Calculated properties

## In2GeSTe2 (P3m1)
HSE06 results
density of states N(E) averaged over approximately E_F ± 0.2 eV: 0.108 states/eV per atom

## KAgO (P4/nmm)
rVV10 results
mean atomic volume: 17.8 Å³ per atom
measured: KAgO (I-4m2): volume 22.20 Å³/atom (diffraction)

## Pd₃Rh (Pm3̄m, no. 221), with the lattice vectors of Pd₃Ag
PBEsol results
density of states N(E) averaged over approximately E_F ± 0.2 eV: 1.976 states/eV per atom
intraband plasma frequency ω_p (isotropic average): 7.118 eV
orientation-averaged ρλ product: 4.305 10⁻¹⁶ Ω m²

## Sr2AlO3H (I4mm)
r2SCAN+rVV10 results
conduction-band effective mass: 1.49 m₀

## As₂Ga₆P₃Sb (Cm, no. 8)
GFN1-xTB (tight binding) results
remark: without LO-TO splitting
highest-frequency Γ mode without LO–TO splitting: 321 cm-1

## HfIn₂Ti₃ (P4/mmm, no. 123)
PET-MAD-S 1.6 (machine-learned potential) results
mean atomic volume: 19.5 Å³ per atom

## CaNaP (F4̄3m, no. 216)
SCAN results
conduction-band effective mass: 0.65 m₀

## Al₂In₂P₃Sb (Pmm2, no. 25)
PBEsol results
ΔH_f: -0.27 eV/atom

## LaPtSi₃ (Fmm2, no. 42)
LDA results
calculated VBM–CBM gap: 0.00 eV

## Cu₃IrMg₆Rh₂ (C2/m, no. 12)
r2SCAN results
lowest optical phonon frequency at Γ (imaginary shown as negative): 53.69 cm-1

## Cd₅STe₄ (I4̄m2, no. 119)
PET-OMAD-S (machine-learned potential) results
bulk modulus K: 43 GPa

## Be₃S₂Se₂Zn (R3m, no. 160)
WC results
conduction-band effective mass: 0.38 m₀